compound; space group; case; functional; remark; result; experiment
MnFe; Pm-3m; -; DFT-LDA; -; bulk elastic modulus 289 GPa; -
YSc5N6; P-3m1; -; MACE-MPA-0 (machine-learned potential); -; elastic modulus C44 148.2 GPa; -
rhombohedral ordered Al0.5In0.5Sb; R3m, #160; -; HSE06 hybrid DFT; -; computed band gap Eg 1.44 eV; -
Ba2AuSbS4; Pmmm; -; PBE+D3(BJ); -; N(E) within ~0.2 eV of EF 0.275 states/eV per atom; -
trigonal ordered Mg0.25Zn0.75O; P3m1, #156; -; DFT (PBEsol); doubtful; static dielectric constant κ 8.8; -
cubic platinum (Pt); Fm-3m, #225; -; DFT (PBEsol); -; mean atomic volume 15.0 Å3/atom; volume 15.08 Å³/atom (diffraction)
trigonal NbTaC; P3m1, #156; ordering with P3m1 symmetry, 17% of pairs unlike; r2SCAN meta-GGA; -; "N(E) within ~0.4 eV of EF 0.305 states/eV per atom; ΔE relative to the P3m1 ordered structure (33% unlike pairs) 1.154 meV/atom"; -
Na2PbGeS4; C2/m; -; DFT (PBEsol); -; mean atomic volume 21.6 Å3/atom; -
molybdenum dibromide dioxide (MoO2Br2); -; atomically thin sheet, -0.5% equibiaxial in-plane strain; HSE06@PBE; -; ionization energy 7.68 eV; -
tetragonal nickel(II) selenide (NiSe); P42/mmc, #131; -3% uniaxial deformation along [001]; DFT (PBEsol); -; mean atomic volume 18.2 Å3/atom; unstrained NiSe (P63/mmc): volume 15.51 Å³/atom (diffraction)
Sr3CdFe2O6; C2/m; -; PW91; -; "N(E) within ~0.4 eV of EF 0.293 states/eV per atom; spin polarization near EF -54.52 %; maximum atom-resolved spin moment 3.096 Bohr magnetons"; -
tetragonal TeSe3; P4/mmm, #123; -; r2SCAN meta-GGA; without LO-TO splitting; highest-frequency Γ mode without LO–TO splitting 160 cm^-1; -
hexagonal Nb5P6; P63/mcm, #193; ε_biax = +0.75% in the (0001) plane; PET-MAD-S 1.6 (machine-learned potential); -; mean atomic volume 16.9 Å3/atom; -
Cd3CoNiO6; R-3c; -; PBE+U; -; net spin moment 0.09 μ_B/atom; -
CoPt; Pm-3m; at 6 GPa; DFT (PBE); -; net spin moment 1.12 μ_B/atom; CoPt (P4/mmm) at ambient pressure: saturation moment per atom 1.2 μB (magnetization)
monoclinic WSnO5; Pm, #6; ε_biax = +0.5% in the (001) plane; DFT (PBEsol); -; mean atomic volume 13.8 Å3/atom; -